Simulation summary

| Formula | Space group | Case | Method | Volume [Å³ per atom] | measured |
|---|---|---|---|---|---|
| AgTeS2 | Pmn21 | +1% biaxial strain in the (010) plane | DFT (r2SCAN) | 25.3 | - |
| CuGeO₃ | R3c | - | DFT (r2SCAN) | 9.5 | CuGeO3 (Pmma): volume = 11.98 Å³/atom (diffraction) |